DFT results

With r2SCAN, we obtain for TcCoIn (I4mm, No. 107) a volume per atom of 14.8 Å^3/atom.
Calculations on tetragonal Sr<sub>2</sub>ZnMoO<sub>6</sub> with r2SCAN yield a volume per atom of 12.4 Å^3/atom. In the lab, it shows a volume of 12.46 Å³/atom (diffraction).
Calculations on CdGa<sub>2</sub>SnAs<sub>4</sub> (I-4, No. 82) with r2SCAN yield a volume per atom of 25.4 Å^3/atom.
With r2SCAN, we obtain for Zr3N2 (R-3c) a volume per atom of 14.5 Å^3/atom.
Calculations on Zr<sub>5</sub>Sn<sub>3</sub>C (P6<sub>3</sub>/mcm, No. 193) with r2SCAN yield a volume per atom of 20.2 Å^3/atom. In the lab, it shows a volume of 19.82 Å³/atom (diffraction).
With r2SCAN, we obtain for Ca5Hg3 (I4/mcm) a volume per atom of 30.7 Å^3/atom. As measured, Ca5Hg3 (I4/mcm) has a volume of 30.81 Å³/atom (diffraction).
With r2SCAN, we obtain for Ga<sub>8</sub>BiAs<sub>7</sub> (F-43m, No. 216) a volume per atom of 23.8 Å^3/atom.
Calculations on B2 YRh (Pm-3m, No. 221) with r2SCAN yield a volume per atom of 19.9 Å^3/atom. In the lab, it shows a volume of 19.77 Å³/atom (diffraction).
With r2SCAN, we obtain for Y5ZrN6 (C2/m) a volume per atom of 14.1 Å^3/atom.
Calculations on Pt2HfSi (Cmcm) with r2SCAN yield a volume per atom of 15.9 Å^3/atom.
With r2SCAN+rVV10, we obtain for Zn<sub>2</sub>GaO<sub>2</sub>N (P6<sub>3</sub>mc, No. 186) a volume per atom of 11.5 Å^3/atom.
Calculations on Sc<sub>5</sub>O<sub>2</sub> (C2/m, No. 12) with r2SCAN yield a volume per atom of 17.0 Å^3/atom.
With r2SCAN+rVV10, we obtain for Ca2AsI (R-3m) a volume per atom of 30.4 Å^3/atom. Experiment gives it a volume of 31.10 Å³/atom (diffraction).
With r2SCAN, we obtain for benitoite-type SnBaSi3O9 a volume per atom of 13.9 Å^3/atom. As measured, it has a volume of 13.77 Å³/atom (diffraction).
Calculations on ZrCoZn (Cmcm, No. 63) with r2SCAN yield a volume per atom of 15.2 Å^3/atom.
With r2SCAN, we obtain for YSc3O6 (P21/m) a volume per atom of 11.5 Å^3/atom.
Calculations on MnGa<sub>2</sub> (P4/mmm, No. 123) with r2SCAN yield a volume per atom of 16.3 Å^3/atom.
With r2SCAN, we obtain for BaZr(BO<sub>3</sub>)<sub>2</sub> (barium zirconium borate) (R-3, No. 148) a volume per atom of 13.2 Å^3/atom. As measured, BaZr(BO3)2 (R3c) has a volume of 13.07 Å³/atom (diffraction).
With PBEsol, we obtain for Ta<sub>3</sub>VC<sub>4</sub> (Pm-3m, No. 221) a volume per atom of 10.5 Å^3/atom.
With r2SCAN, we obtain for ordered W<sub>0.1875</sub>Mo<sub>0.8125</sub> (Amm2, No. 38) a volume per atom of 15.7 Å^3/atom.
Calculations on Li2Sr3Sn2 (Immm) with r2SCAN yield a volume per atom of 35.0 Å^3/atom.
Calculations on TlPbBi (Imm2, No. 44) with r2SCAN yield a volume per atom of 32.4 Å^3/atom.
With r2SCAN, we obtain for Y3ThN4 (Cmmm) a volume per atom of 15.4 Å^3/atom.
With r2SCAN, we obtain for ZrB (zirconium monoboride) (R-3m, No. 166) a volume per atom of 13.9 Å^3/atom.